According to DFT-r2SCAN, MgZn6Te7 (space group R3m) (+2.25% biaxial strain in the (11-20) plane, other dimensions held) has a calculated energy band gap of 1.54 eV.
At the MVS level, CsCoS₂ (space group No. 160) (lattice parameters set to CsIrS₂ values) shows a hole effective mass (harmonic mean over directions) of 2.775 m_e.
According to SevenNet-l3i5 (machine-learned potential), ordered In₀.₂₅Al₀.₇₅As₀.₇₅P₀.₂₅ (space group No. 38) has a volume per atom of 24.1 Å³/atom.
According to DFT-r2SCAN, Hf2Re3Fe (space group R-3m) (on the lattice of Hf2Mn3Fe) has a near-Fermi-level density of states (DOS, window half-width ≈ 0.2 eV) of 0.640 states/eV per atom, a spin polarization near E_F of -6.61 % and a largest local magnetic moment (spin contribution) of 2.231 μ_B.
At the DFT-r2SCAN level, Fe₂YO (space group No. 74) (uniaxial strain ∥ [010]: -1.5%) shows a magnetic moment per atom of 0.05 Bohr magnetons per atom.
At the DFT-HSE06 level, NbMoSiC₃ (space group No. 156) (P3m1 configuration, 14% heteroatomic pairs) shows a near-Fermi-level density of states (DOS, window half-width ≈ 0.4 eV) of 0.265 states/eV per atom.
According to DFT-PBEsol, ScHf₂Fe₉ (space group No. 166) ((0001) in-plane biaxial strain of +4.5%) has a near-Fermi-level density of states (DOS, window half-width ≈ 0.4 eV) of 0.993 states/eV per atom, a spin polarization near E_F of -5.30 %, a largest local magnetic moment (spin contribution) of 2.087 μ_B and an average in-plane stress (tensile positive) of 10.50 GPa.
At the MGGAC level, Sc₂CoIn (space group No. 123) (remark: doubtful) shows a magnetic moment per atom of 0.25 Bohr magnetons per atom.
At the DFT-r2SCAN level, CsHSe (space group No. 11) shows a formation energy of -0.85 eV per atom. Experiment gives CsHSe (Pm-3m) a formation enthalpy of -36.7 kcal/mol (298 K).
At the DFT-r2SCAN level, Hf₃VMoC₅ (space group No. 8) shows a mean distance d_avg of the 6 nearest atoms from the Hf site of 2.259 Å.
At the HISS level, MnTaSe₃ (space group No. 11) shows a largest local magnetic moment (spin contribution) of 4.264 μ_B.
At the EAM (force field) level, WTiCo₈Al₂ (space group No. 156) shows a volume per atom of 13.2 Å³/atom.
At the evGW@r2SCAN level, MgAg₂SnS₄ (space group No. 111) shows a calculated direct gap E_g,dir of 1.986 eV.
According to DFT-r2SCAN, TiNbMo₂O₆ (space group No. 146) (under an applied pressure of 5 GPa) has a (V − V_0)/V_0 of -2.471 %.
According to rev-vdW-DF2, Hf₂Sn₃Te₁₀ (space group No. 164) has a volume per atom of 31.3 Å³/atom.
At the HSE06+D3 level, C₈H₆O₂ (space group No. 14) shows a volume per atom of 10.3 Å³/atom.
According to SevenNet-l3i5 (machine-learned potential), Co₂RhNi₂Al₅ (space group No. 99) has a lowest optical phonon frequency at Γ (imaginary shown as negative) of 71.02 cm⁻¹.
According to DFT-HSE06, PbBi2S4 (space group R-3m) (-1% biaxial strain in the (0001) plane) has a calculated direct gap E_g,dir of 1.386 eV.
At the DFT-r2SCAN level, Sc₃CuO (space group No. 63) (under an applied pressure of 3 GPa) shows a volume per atom of 15.7 Å³/atom.
At the DFT-PBEsol level, Pd₄CoNiIn₆ (space group No. 139) (remark: without LO-TO splitting) shows a top zone-centre optical mode of 189 cm⁻¹.
According to WC, bismuth monotelluride (BiTe) (space group No. 225) has an average Fermi velocity of 11.89 10⁵ m/s.
At the rev-vdW-DF2 level, TaNb2WS8 (space group Imm2) shows a near-Fermi-level density of states (DOS, window half-width ≈ 0.4 eV) of 0.589 states/eV per atom.
At the WC level, Na₂PbI₄ (space group No. 74) (Imma configuration, 62% heteroatomic pairs) (remark: doubtful: it includes the strain energy of another functional's geometry) shows a total energy with respect to the Cmmm-ordered phase of 58.00 meV/atom.
According to r2SCAN+D3(BJ), C₁₀H₄N₂S₂ (space group No. 14) ((010) in-plane biaxial strain of +1%) has a cell length a of 3.859 Å, a b-axis lattice constant of 9.652 Å, a c lattice constant of 11.90 Å, a ρ_calc of 1.622 g/cm^3, a ⟨d_NN⟩ of 1.238 Å and a shortest bond length from S to its first coordination sphere of 1.707 Å. Experimentally, C10H4N2S2 (P21/c) has a = 3.908, b = 9.883, c = 12.009 Å (single crystal, 293 K, single-crystal X-ray diffraction, on the paper's own axes).